Calculated properties

Within r2SCAN-L, Cu2CdSnS2Se2 (C2) is found to have a volume of 23.1 Å³ per atom.

In the lab, Zr2CS (P63/mmc) shows a volume of 15.12 Å³/atom (diffraction). Within MACE-MPA-0 (machine-learned potential), Zr₂CS MAX phase is found to have a volume of 15.5 Å³ per atom.

LuKSe₂ (#164) (ε_biax = +2% in the (101̄0) plane) was studied in PBEsol, where its volume equals 28.2 Å³ per atom.

ZnCd₃RbPAs₂ (#25) was studied in PBEsol, where its volume equals 24.4 Å³ per atom.

PdTi₄ (#139) was studied in r²SCAN, where its volume equals 16.5 Å³ per atom.

CuSr₂ (#225) was studied in PBEsol, where its volume equals 35.0 Å³ per atom.

Experimentally, ZnTe (F-43m) at ambient pressure has a volume of 28.08 Å³/atom (diffraction). Within WC, zinc-blende ZnTe (at a pressure of 2 GPa) is found to have a volume of 26.7 Å³ per atom.

Ba₄PI₅ (#12) was studied in PBEsol, where its volume equals 46.0 Å³ per atom.

Experimentally, PdMn (P4/mmm) has a volume of 14.84 Å³/atom (diffraction). L10 PdMn was studied in SOGGA, where its volume equals 13.8 Å³ per atom.

Li₄W₃Ta₃ (#38) was studied in r2SCAN+D3(BJ), where its volume equals 16.2 Å³ per atom.

Mo3W2Al (P4/mmm) was studied in PET-OMat-S (machine-learned potential), where its volume equals 15.7 Å³ per atom.

Within r2SCAN+SOC, ordered Al₀.₅In₀.₅P₀.₅Sb₀.₅ (#8) is found to have a volume of 27.0 Å³ per atom.

In₃Pd₂Au (#123) was studied in SG4, where its volume equals 17.9 Å³ per atom.

Within PBEsol, AlBaSiN₃ (#4) is found to have a volume of 12.6 Å³ per atom.

Within rev-vdW-DF2, CsCl-type FeSi (ε_biax = +2% in the (111) plane) is found to have a volume of 10.7 Å³ per atom.

Within N12, Nb3AlC (Pm-3m) is found to have a volume of 15.4 Å³ per atom.

Within PBEsol, W6AlGa2C3 (Cm) is found to have a volume of 13.0 Å³ per atom.

Within r²SCAN, Mg2CdZnSe4 (R3m) is found to have a volume of 26.0 Å³ per atom.

Within rigid-ion Morse (force field), ordered Sr₀.₂Ca₀.₈O (#12) (ε_biax = -1.6% in the (001) plane) is found to have a volume of 13.9 Å³ per atom.

MgB (R-3m) was studied in LDA, where its volume equals 12.2 Å³ per atom.

Within SG4, PtPdH₆ (#148) is found to have a volume of 7.8 Å³ per atom.

Sr2Ni2Si5Ge (Amm2) (at 2 GPa) was studied in PBEsol, where its volume equals 16.6 Å³ per atom.

AgNiIr₁₀ (#139) was studied in TM, where its volume equals 14.0 Å³ per atom.

ZrHf₂S₂Se₄ (#12) (ε_biax = -1% in the (001) plane) was studied in r2SCAN+D3(BJ), where its volume equals 24.1 Å³ per atom.